Simulation summary

HSE06 gives Sn₂GeSi₉ (space group No. 156) a modulus of rigidity (Hill average) of 53.41 GPa, a Young's modulus E in the Hill approximation of 131.6 GPa, a C11 of 156.7 GPa, a C12 of 50.45 GPa, a C13 of 31.93 GPa and a C33 of 195.1 GPa. r²SCAN+rVV10+SOC predicts that Ba3Ca2SnS6 (space group C2) (on the lattice of Ba3Pb2SnS6) has a computed minimum direct energy gap of 2.421 eV. GGA-PBEsol predicts that Ga₆PAs₄Sb (space group No. 156) has a volume of 23.2 A^3/atom. r²SCAN gives magnesium metagermanate ilmenite (-3% equibiaxial strain in (101̄0)) (remark: without LO-TO splitting) a maximum zone-center phonon frequency (no LO-TO splitting) of 763 cm^-1. Experiment gives unstrained MgGeO3 (R-3) a highest zone-centre phonon of 722 cm⁻¹ (powder, Raman and infrared spectroscopy). GGA-PBEsol predicts that YScF₆ (space group No. 225) has a compression modulus of 86 GPa. HSE06 gives CoNi₃Ag₂ (space group No. 10) (remark: doubtful: the cell isn't fully relaxed) a formation energy from the elements of 0.06 eV/atom. GGA-PBEsol predicts that La3Zn2Ga (space group P4/mmm) (+0.75% biaxial strain in the (100) plane) has a DOS within ~0.2 eV of E_F of 1.038 states/eV per atom, an E_strained − E_unstrained of 0.499 meV atom⁻¹ and an average in-plane stress (tensile positive) of 0.448 GPa. HSE06 gives RbAgSe (space group No. 194) (keeping the KAgSe lattice) a computed band gap E_g of 1.23 eV. r²SCAN predicts that ScAsSe3 (space group P21/m) has a formation energy from the elements of -1.00 eV/atom. r²SCAN+D3(BJ) predicts that BaLaScHfO6 (space group R3) has a mean electronic dielectric constant ε_∞ of 4.134, a static refractive index n(0) averaged over directions of 2.033 and a signed birefringence (n_ε − n_ω) of -0.037. r²SCANh predicts that ordered In₀.₂₅Al₀.₇₅P₀.₇₅Sb₀.₂₅ (space group No. 156) has a volume of 23.7 A^3/atom. GGA-PBEsol gives PbSe2 (space group Pa-3) (remark: without LO-TO splitting) a maximum zone-center phonon frequency (no LO-TO splitting) of 264 cm^-1. DD-RSH-CAM predicts that Föppl-structure lithium peroxide has a computed band gap E_g of 7.00 eV. Experiment gives it an optical gap of 3.0 eV (powder, 295 K, UV/Vis diffuse reflectance). PET-OMat-S+D3(BJ) (machine-learned potential) gives KAg₂PSe₄ (space group No. 121) a formation energy from the elements of -0.36 eV/atom. HSEsol predicts that Na₂TaBiO₆ (space group No. 146) has a computed minimum direct energy gap of 3.037 eV. r²SCAN gives Ga2AlNSb2 (space group Imm2) a lattice constant a of 3.869 Å, a lattice parameter b of 11.94 Å, a c of 5.513 Å, a theoretical density of 5.529 g/cm^3 and a mean distance to the closest neighbouring atom of 2.203 Å.